{"formula": "PtSe2", "case": "Sb_Pt in a sheet, 1 out of 12", "xc": "r2SCAN", "remark": "doubtful: a missing or small moment may come from starting with too little spin, or none", "workfunction [eV]": 4.64}
{"formula": "ordered Ge0.5Si0.5O2", "sg": "C222_1", "case": "(110) surface plane, 15.2 Å thick film", "xc": "r2SCAN", "IP [eV]": 8.66}
{"formula": "LaRuSi", "sg": "P4/nmm", "xc": "PBE", "D(E) averaged from about 0.4 eV below to about 0.4 eV above EF [states/eV per atom]": 0.697}
{"formula": "BP", "case": "V_B^0 in a sheet, 32-atom cell, P-rich growth conditions", "xc": "MACE-MPA-0+D3(BJ) (machine-learned potential)", "energy of formation [eV]": 2.64}
{"formula": "AuAg9In2", "sg": "P4/mmm", "xc": "SevenNet-l3i5 (machine-learned potential)", "E_form [eV/atom]": -0.04}
{"formula": "delta-Al3Ni2", "sg": "P-3m1", "xc": "EAM (force field)", "mean atomic volume [Å^3/atom]": 13.4}
{"formula": "SrCaPBr", "sg": "P4/mmm", "case": "(110) surface plane, 9.2 Å thick film", "xc": "PBEsol", "E_vac − E_CBM [eV]": 2.80}
{"formula": "chalcopyrite GaP0.5As0.5", "xc": "r²SCAN+D3(BJ)-ATM", "orientationally averaged electronic relative permittivity εr,∞": 10.25, "polarization-averaged long-wavelength refractive index": 3.201}
{"formula": "Ag", "sg": "Fm-3m", "case": "(001) surface plane, 8.1 Å thick film", "xc": "LDA (VWN)", "remark": "doubtful: it includes the strain energy of another functional's geometry", "γ_surf [J m-2]": 1.30, "experiment": "Ag (Fm-3m): mean surface energy 1.14 J/m²"}
{"formula": "FeCo2Ni2Pd3", "sg": "Pm", "xc": "PBE", "remark": "doubtful: it includes the strain energy of another functional's geometry", "ΔH_mix relative to FeCo2Ni5 (Pm) and FeCo2Pd5 (Pm) [meV atom⁻¹]": 28.28}
{"formula": "TaGe2", "sg": "P6222", "case": "(0001) surface, 4.5 Å film", "xc": "PET-OMAD-S (machine-learned potential)", "remark": "doubtful", "γ_surf [J m-2]": 1.71}
{"formula": "ordered Cs0.5K0.5Br", "sg": "R-3m", "case": "(11-20) surface plane, 5.0 Å thick film", "xc": "PBE", "IP [eV]": 5.66}
{"formula": "Pb4SnTe5", "sg": "C2/m", "case": "In_Pb (site 1 of 2), 1 out of 12", "xc": "r2SCAN", "lattice parameter a [Å]": 7.939, "unit-cell edge length b [Å]": 4.584, "lattice parameter c [Å]": 18.91, "⟨dNN⟩ (dopant site, 6-fold coordination) [Å]": 3.208, "relative change in volume per atom [%]": -0.968}
{"formula": "K2As2SnS6", "sg": "P-3", "xc": "LDA", "computed band gap Eg [eV]": 1.26, "experiment": "optical gap 1.89 eV (at an unstated temperature, by diffuse reflectance, on a powder)"}
{"formula": "In3Al3AsSb5", "sg": "Pmm2", "case": "Ga substituting for In (site 3 of 3), 1 in 6", "xc": "r2SCAN", "lattice parameter a [Å]": 4.413, "unit-cell edge length b [Å]": 4.422, "lattice parameter c [Å]": 18.73, "⟨dNN⟩ (dopant site, 4-fold coordination) [Å]": 2.597, "relative change in volume per atom [%]": -1.658}
{"formula": "NaNbCl6", "sg": "P21/c", "case": "sheet, 1 layer", "xc": "PBE+D3(BJ)", "average distance from each atom to its closest neighbor [Å]": 2.417, "out-of-plane distance between the outermost atoms [Å]": 9.373, "lattice parameter a [Å]": 6.363, "unit-cell edge length b [Å]": 6.784}
{"formula": "Fe3Co", "sg": "Immm", "xc": "LDA", "magnetic moment [Bohr magnetons per atom]": 2.36, "experiment": "Fe0.75Co0.25 (alloy, Im-3m): saturation moment per atom 2.45 μB (magnetization)"}
{"formula": "Cd4SSe2Te", "sg": "P3m1", "case": "Hg_Cd (next to 1 S and 3 Se), 1 out of 16", "xc": "SevenNet-0 (machine-learned potential)", "energy of substitution [eV]": 0.92}
{"formula": "TiMoWSnS8", "sg": "P-1", "xc": "r2SCAN", "computed band gap Eg [eV]": 0.00}
{"formula": "ZrS2", "sg": "P2_1/c", "case": "Zr_i^0, 24-atom supercell", "xc": "vdW-DF2", "computed E_gap (HOMO-LUMO) [eV]": 0.000}
{"formula": "hcp Rh", "sg": "P63/mmc", "case": "(0001) surface, 8.8 Å film", "xc": "PBE", "workfunction [eV]": 5.25, "experiment": "Rh (Fm-3m): work function 4.76 eV"}
{"formula": "chalcopyrite CuGaS2", "case": "(110) surface plane, 5.6 Å thick film", "xc": "r2SCAN", "γ_surf [J m-2]": 0.54}
{"formula": "ilmenite-type LiNbO3", "sg": "R-3", "case": "(0001) surface, 18.9 Å film", "xc": "PBEsol", "computed minimum direct energy gap [eV]": 3.986, "experiment": "bulk LiNbO3 (R3c): smallest direct gap 4.12 eV (optical absorption)"}
{"formula": "2H-WTe2", "sg": "P63/mmc", "case": "S substituting for Te, 1 in 16", "xc": "rev-vdW-DF2", "energy of substitution [eV]": -1.16}
{"formula": "Zr2AlN", "sg": "P63/mmc", "case": "(10-10) surface, 11.2 Å film", "xc": "AM05", "remark": "doubtful: it includes the strain energy of another functional's geometry", "γ_surf [J m-2]": 2.48}
{"formula": "Ca2NF", "sg": "R-3m", "case": "neutral Ca vacancy, 28-atom cell", "xc": "LDA", "total magnetization of the cell [Bohr magnetons]": 2, "maximum local spin moment [Bohr magnetons]": 0.547}
{"formula": "Co2NiSi6", "sg": "P-3m1", "case": "(10-10) surface, 13.1 Å film", "xc": "PBE", "remark": "doubtful: it includes the strain energy of another functional's geometry", "γ_surf [J m-2]": 1.91}
{"formula": "Mn6InGaC2", "sg": "Fm-3m", "case": "V_Ga^0, pure-element reservoirs, 40-atom supercell", "xc": "SevenNet-0 (machine-learned potential)", "energy of formation [eV]": 1.60}
{"formula": "InAlP2", "sg": "R3m", "case": "(11-20) surface, 8.0 Å film", "xc": "r2SCAN", "IP [eV]": 5.73}
{"formula": "body-centered tetragonal In", "case": "(001) surface plane, 9.1 Å thick film", "xc": "PBE", "workfunction [eV]": 3.85, "experiment": "In (I4/mmm): work function 4.1 eV"}
{"formula": "ScInAlN3", "sg": "Cc", "xc": "PET-OMAD-S (machine-learned potential)", "GH [GPa]": 61.54, "VRH-averaged elastic modulus E [GPa]": 162.9}
{"formula": "HfZrTi2N4", "sg": "Pmmm", "case": "V_Hf^0, 32-atom supercell", "xc": "r²SCAN+rVV10+SOC", "D(E) averaged from about 0.4 eV below to about 0.4 eV above EF [states/eV per atom]": 0.383}